Computed values

Q: What does r2SCAN meta-GGA give for tetragonal tungstia (space group P4/ncc, #130)?
A: The energy relative to the P-421m structure is -0.13 meV/atom.

Task: estimate the GGA-PBEsol result for A15 Mo3Si (space group Pm-3n).
Answer: lattice constant a 4.860 Å, density 9.143 g/cm³ and mean distance to the nearest neighbour 2.502 Å
Experimentally, it has a = 4.886 Å (diffraction) and a density of 8.97 g/cm³ (A15, from lattice constants, X-ray).

Task: estimate the DFT-LDA result for La2FeAlO6 (space group P4/mmm).
Answer: lattice constant a 3.742 Å, lattice constant c 7.544 Å, density 7.177 g/cm³ and mean distance to the nearest neighbour 2.025 Å

Q: What does PBE0@PBE give for ordered WSe1.5Te0.5 (space group P3m1, #156) (under biaxial strain of +1% in the (0001) plane)?
A: The calculated smallest direct gap is 2.248 eV.